With PBEsol, we obtain for Zr₃Rh₂PdAlIn₂ (space group Amm2) (-1% biaxial strain in the (001) plane) a theoretical band gap of 0.00 eV.

Calculations on MgGa₂Se₄ (space group P4̄2m) with LDA yield a theoretical smallest direct gap of 1.095 eV. Experiment gives MgGa2Se4 (defect chalcopyrite-like, tetragonal, I-4) a band gap of 2.96 eV (powder, 300 K, UV-Vis-NIR diffuse reflectance).

With SevenNet-0 (machine-learned potential), we obtain for Cr2GaC MAX phase (space group P63/mmc) a volume of 11.2 Å³/atom.

With AM05, we obtain for PdNi₂Al (space group P4/mmm) (remark: doubtful: it includes the strain energy of another functional's geometry) a formation energy of -0.46 eV/atom.

Calculations on ScSb₃Se₄Te₂ (space group Cm) (-1% uniaxial strain along [010]) with LDA yield a theoretical band gap of 0.52 eV.

Calculations on pyrochlore Bi2Sn2O7 (space group Fd-3m) with r2SCAN yield a hole mass (harmonic mean over directions) of 3.277 m_e.

With PBEsol, we obtain for AuAgNi₆In₄ (space group P3m1) a reflectance at 589 nm of 49.61 %, a refractive index at 589 nm of 2.330, an extinction coefficient at 589 nm of 2.722, a refractive index at 193 nm of 1.298 and an extinction coefficient at 193 nm of 2.087.

With r2SCAN, we obtain for Ta2MnFeIr2Al2 (space group P-4m2) a density of states within about 0.2 eV of the Fermi level of 0.151 states/eV per atom, a spin polarisation near the Fermi level of 92.34 %, a shear modulus (Hill average) of 119.3 GPa, a Young's modulus (Hill average) of 307.7 GPa, an elastic constant C11 of 412.7 GPa and an elastic constant C12 of 138.7 GPa.

With PBEsol, we obtain for Ga₃PAsSb (space group P3m1) (+1% uniaxial strain along [0001]) a volume of 23.8 Å³/atom.

Calculations on Y₇In₂Se₃ (space group C2/m) (+1.5% biaxial strain in the (001) plane) with r2SCAN yield a volume of 27.7 Å³/atom.

With PBEsol, we obtain for CrCo₅ (space group Cmmm) (on the lattice of CrRh5) a net magnetic moment of 1.71 μB/atom.

With MN12-SX, we obtain for Na₂PdBr₆ (space group R3̄) (on the lattice of Na2PdCl6) a theoretical smallest direct gap of 1.962 eV.

Calculations on PbMgSe₂ (space group Amm2) with rev-vdW-DF2 yield a formation energy of -0.73 eV/atom.

Calculations on AgCuHgSiS₄ (space group I4̄) with PET-OMAD-S+D3(BJ) (machine-learned potential) yield an elastic constant C44 of 25.97 GPa, a Poisson's ratio (Hill average) of 0.380, a longitudinal speed of sound in a polycrystal of 4.410 km/s, a transverse speed of sound in a polycrystal of 1.941 km/s and an elastic Debye temperature of 242.3 K.

Calculations on Nb₄Ru₂CoCu (space group Amm2) with PBEsol yield a density of states within about 0.2 eV of the Fermi level of 0.769 states/eV per atom.

With mBJ, we obtain for Ni₂SiO₄ spinel (-1% uniaxial strain along [111]) a hole mass (harmonic mean over directions) of 1.616 m_e and a largest spin moment on one atom of 1.780 μB. Experimentally, unstrained Ni2SiO4 (Pnma) has an ordered moment of 2.03 μB (for Ni, 2 K, neutron powder diffraction).